Simulation summary

Mn2Co2PdNi3 (Pmm2); WC; calculated energy gap 0.00 eV
cadmium metastannate (#155), -3% isotropic strain within the (0001) plane; MACE-MPA-0 (machine-learned potential); volume per atom 13.0 Å³/atom
InB2N3, atomically thin sheet, uniaxially strained in-plane by +3%, normal to a shortest lattice vector, remaining dimensions unchanged; DFT (PBE); IP 5.22 eV
Pb2SnTiO6 (P4mm); hybrid DFT (HSE06); calculated E_g (direct) 3.328 eV
indium monosulfide, atomically thin sheet, -1.5% in-plane uniaxial strain perpendicular to the shortest lattice vector; DFT (PBEsol); mean NN distance 2.505 Å; distance between the outermost atomic planes 5.177 Å; d_min(In–first shell) 2.505 Å; longest In bond length in the first coordination shell 2.769 Å; in-plane lateral strain 0.478 %
rock salt titanium nitride (#225); DFT (r2SCAN); volume per atom 9.5 Å³/atom; vs measured: volume = 9.51 Å³/atom (diffraction)
gray selenium (Se), shear strain of +6.75% between the [1-100] and [0001] directions; r2SCAN+D3(BJ) (remark: doubtful: it relaxed to a cell whose proportions differ from the given one's by over 8%); calculated E_g (direct) 1.194 eV; vs measured: unstrained Se (P3221): smallest direct gap = 1.95 eV (at an unstated temperature)
AlMg3 (#221); DFT (PBEsol); bulk modulus B_0 46 GPa